According to PBE+U, Sr2TiMnO6 (P4/mmm) (at 8 GPa) (remark: not the ground state; doubtful) has a density of states within about 0.2 eV of the Fermi level of 0.058 states/eV per atom and a spin polarisation near the Fermi level of -13.33 %.
At the PBEsol level, CrMoO6 (Pmm2) shows a density of states within about 0.2 eV of the Fermi level of 0.172 states/eV per atom.
According to PBE, TiAlO3 (R3c) has a density of states within about 0.2 eV of the Fermi level of 0.484 states/eV per atom, a spin polarisation near the Fermi level of 99.96 % and a largest spin moment on one atom of 0.883 μB.
At the PBEsol+D3(BJ) level, SrGa2Al2 (Imm2) shows a density of states within about 0.2 eV of the Fermi level of 0.231 states/eV per atom.
At the SCAN level, TaVN2 (P-6m2) (at 6 GPa) shows a density of states within about 0.2 eV of the Fermi level of 0.063 states/eV per atom.
According to RPBE, BaSrGa8 (C2/m) (+2% uniaxial strain along [100]) has a density of states within about 0.2 eV of the Fermi level of 0.263 states/eV per atom, an energy relative to the unstrained cell of 1.395 meV/atom and a uniaxial stress, positive in tension of 1.061 GPa.
At the LDA level, hexagonal tungsten carbide (P-6m2) (with the lattice vectors of WN) shows a density of states within about 0.2 eV of the Fermi level of 0.134 states/eV per atom, a shear modulus (Hill average) of 321.3 GPa, a Young's modulus (Hill average) of 783.0 GPa, an elastic constant C11 of 846.3 GPa, an elastic constant C12 of 300.8 GPa and an elastic constant C13 of 217.6 GPa. Measurements on unstrained WC (P-6m2) find a shear modulus of 270 GPa (ceramic, typical value), a Young's modulus of 710 GPa, a C11 of 720 GPa (single crystal, ultrasonic pulse-echo), a C12 of 254 GPa (single crystal) and a C13 of 267 GPa (single crystal).
According to PBEsol, NaYPb2O6 (P4/mmm) (remark: doubtful) has a density of states within about 0.2 eV of the Fermi level of 0.058 states/eV per atom.
At the PBEsol level, EuCa (P4/mmm) (remark: not the ground state; doubtful) shows a density of states within about 0.2 eV of the Fermi level of 1.663 states/eV per atom and a spin polarisation near the Fermi level of 47.15 %.
According to PBE, TaWN2 (Pmm2) (-3% biaxial strain in the (100) plane) has a density of states within about 0.2 eV of the Fermi level of 0.400 states/eV per atom, a mean Fermi velocity of 5.510 10⁵ m/s, an energy relative to the unstrained cell of 48.95 meV/atom and a mean in-plane stress, positive in tension of -25.33 GPa.
According to PBE+D3(BJ), WPCl (P-6m2) (at 1 GPa) has a density of states within about 0.2 eV of the Fermi level of 0.633 states/eV per atom.
At the revTPSS level, tetragonal WSi2 (I4/mmm) (+2% biaxial strain in the (001) plane, other dimensions held) shows a density of states within about 0.2 eV of the Fermi level of 0.088 states/eV per atom.
According to r2SCAN, RhCd2 (P4/mmm) (-0.8% biaxial strain parallel to (001)) has a density of states within about 0.2 eV of the Fermi level of 0.312 states/eV per atom and a mean Fermi velocity of 8.270 10⁵ m/s.
At the PBEsol level, Bi2P2Se3 (R-3m) shows a density of states within about 0.2 eV of the Fermi level of 0.270 states/eV per atom.
According to PBE, NbRu3Al2 (P-3m1) has a density of states within about 0.2 eV of the Fermi level of 0.459 states/eV per atom, a Drude plasma energy (mean over directions) of 3.657 eV, a Drude plasma energy (in the basal plane) of 3.766 eV, a Drude plasma energy (along c) of 3.427 eV, a resistivity times mean free path, ρλ (mean over directions) of 15.82 10⁻¹⁶ Ω m² and a resistivity times mean free path, ρλ (in the basal plane) of 15.07 10⁻¹⁶ Ω m².
According to SCAN, WSnS2Se2 (P-6m2) has a density of states within about 0.2 eV of the Fermi level of 0.290 states/eV per atom.
According to r2SCAN, LaCuPS (P4/nmm) has a density of states within about 0.2 eV of the Fermi level of 0.216 states/eV per atom.
At the PBEsol level, PbC3 (P-4m2) (with the lattice vectors of GeC3) shows a density of states within about 0.2 eV of the Fermi level of 0.037 states/eV per atom.
According to PBE, Mo2Co (Fm-3m) (at 5 GPa) has a density of states within about 0.2 eV of the Fermi level of 1.323 states/eV per atom and a mean Fermi velocity of 3.275 10⁵ m/s.
At the PBE level, PdAu (R-3m) (+1% biaxial strain in the (0001) plane, other dimensions held) shows a density of states within about 0.2 eV of the Fermi level of 0.644 states/eV per atom and a mean Fermi velocity of 5.106 10⁵ m/s.
At the r2SCAN level, MnCo2Ga (Fm-3m) (with the lattice vectors of MnCo2Sb) shows a density of states within about 0.2 eV of the Fermi level of 1.085 states/eV per atom, a mean Fermi velocity of 2.658 10⁵ m/s, a spin polarisation near the Fermi level of -57.30 % and a largest spin moment on one atom of 3.471 μB. When unstrained MnCo2Ga (L21, Fm-3m) is measured, the ordered moment is 3 μB (for Mn).
According to r2SCAN+rVV10, rock-salt ScS (Fm-3m) has a density of states within about 0.2 eV of the Fermi level of 0.511 states/eV per atom and a mean Fermi velocity of 7.588 10⁵ m/s.
At the PBEsol level, HfZrMo2N4 (Pmm2) shows a density of states within about 0.2 eV of the Fermi level of 0.593 states/eV per atom.
At the revPBE level, RuCoAl2 (P4/mmm) shows a density of states within about 0.2 eV of the Fermi level of 0.542 states/eV per atom and a mean Fermi velocity of 3.995 10⁵ m/s.